crystal; space group; case; method; remark; B0 [GPa]; measured
BeHg3S2Se2; R3m; -; DFT (r2SCAN); -; 58; -
La3RuPb; Pm-3m; on the lattice of La3RuSn; PET-OMAD-S (machine-learned potential); -; 53; -
Pd8Mn; I4/mmm; -; PET-OMat-S (machine-learned potential); -; 139; -
OsLaSbO6; P312; -; optPBE-vdW; -; 126; -
BaPbCl4; P4/mmm; -; DFT-PBEsol; -; 38; -
Cs2I3BrF2; I4mm; -; N12; -; 10; -
Pd6Si; P4/mmm; constrained to the Au6Si lattice; PET-OMat-S (machine-learned potential); -; 62; -
Y2Sr2O2S3; C2/m; -; MACE-MPA-0 (machine-learned potential); -; 44; -
MnCo2La6; P-31m; -; DFT (r2SCAN); -; 25; -
Al5P2As2Sb; C2; -; DFT-PBEsol; -; 73; -
rock-salt GaP; Fm-3m; -; DFT-PBEsol; -; 99; GaP (zinc blende, F-43m): bulk modulus = 87.5 GPa (single crystal, single-crystal XRD in diamond anvil cell)
Pt5Fe3Mn2; P4/mmm; -; DFT-PBEsol; not the ground state; 208; -
As2S2Se; R-3m; constrained to the Sc2S2Se lattice; PET-OMat-S+D3(BJ) (machine-learned potential); -; 28; -
HfTa3Nb3C7; R3m; -; SevenNet-0 (machine-learned potential); -; 295; -
Sn3MgSr2; Cm; -; PET-OMat-S (machine-learned potential); -; 34; -
In2Rh; I4/mcm; -; DFT-PBEsol; -; 96; -
Cd2CaS3; C2/m; constrained to the CaMg2S3 lattice; DFT (r2SCAN); -; 108; -
PbBeMgSiAs4; C2; -; PET-MAD-S 1.6+D3(BJ) (machine-learned potential); -; 61; -
NbRuMo6; P4/mmm; -; PET-OMat-S (machine-learned potential); -; 238; -
Ga2Mg2S2Se3; P-3m1; -; DFT (LDA); -; 47; -
Ni5MoSi6; P4mm; -; DFT-PBEsol; -; 195; -
MoSc2S; R-3m; -; DFT (r2SCAN); doubtful: the cell is unstable against strain in DFT; 102; -
TiMoIr2Co4; Amm2; -; DFT (r2SCAN); -; 286; -
Au5Y2P2; P4/mmm; -; DFT-PBEsol; -; 121; -
AlInCaF6; P312; -; DFT (r2SCAN); -; 37; -
TlInBr6; R-3; -; DFT-PBEsol; -; 22; -
ZnCdMg2S4; P3m1; -; DFT-PBEsol; -; 63; -
Ga3In3AsN5; Pm; -; GFN1-xTB (tight binding); -; 70; -
GaPt5As; P4/mmm; -; PET-OMat-S (machine-learned potential); -; 191; -
SrCaSc4O8; Amm2; -; SevenNet-l3i5 (machine-learned potential); -; 139; -
PbSnBe2As4; I-4; -; PET-OMAD-S (machine-learned potential); -; 61; -
Ba3CaO4; Cmmm; -; MACE-MPA-0 (machine-learned potential); -; 70; -